PbSnO3 (lead metastannate) (No. 99) by GW (G₀W₀@LDA) → computed band gap 2.75 eV; vs experimental value: PbSnO3 (Fd-3m): band gap = 2.8 eV (powder, UV-vis diffuse reflectance)
NbTaN (No. 129) by LAK → computed band gap 0.00 eV
ordered PbHf0.5Zr0.5O3 (No. 107) by HSE06@PBE → computed band gap 3.22 eV
Zn4S3O (No. 215) by GGA-PBEsol → computed band gap 0.93 eV
cubic perovskite cesium germanium iodide by PBE0 → computed band gap 1.58 eV; vs experimental value: CsGeI3 (R3m): band gap = 1.6 eV
HfGeSi2O8 (No. 17) by HSE06@PBE → computed band gap 5.54 eV
SnCO4 (No. 12) by HSE06@PBE → computed band gap 3.23 eV
Zr5Sn3O (P63/mcm), +2.25% shear strain between [0001] and [1-100] by DFT-LDA → computed band gap 0.00 eV